DFT results

CuSe6Br2 (P-1)
functional: r2SCAN
energy of formation: -0.1 eV per atom

FeSi-type CrSi, (100) surface plane
functional: BEEF-vdW, on RPBE's structures
adsorption energy of H by BEEF-vdW: -0.21 eV
adsorption energy of CO by BEEF-vdW: -1.35 eV
adsorption energy of H less that of CO by BEEF-vdW: 1.14 eV

Cd$_3$BeSe$_4$ (P-43m, no. 215)
functional: HSE06+D3
energy of formation: -0.7 eV per atom

NaCl-type ScS
functional: r2SCAN+rVV10
volume: 18 Å³ per atom
experiment: volume 17.23 Å³/atom (diffraction)